DFT results

Compound	Space group	Case	Theory	Calculated energy band gap [eV]	experiment
N3Cl	No. 36	under an applied pressure of 4 GPa	HSE06+D3	3.54	-
SrCaCdTeO6	No. 8	-	r2SCAN+D3(BJ)-ATM	2.49	-
PbO	Pnma	at 3 GPa	DD-r2SCANH+SOC	2.51	PbO (P4/nmm): band gap 1.94 eV (an indirect gap, at 300 K, by optical absorption, on a single crystal)
SrPbTe2	R-3m	-	HSE	2.14	-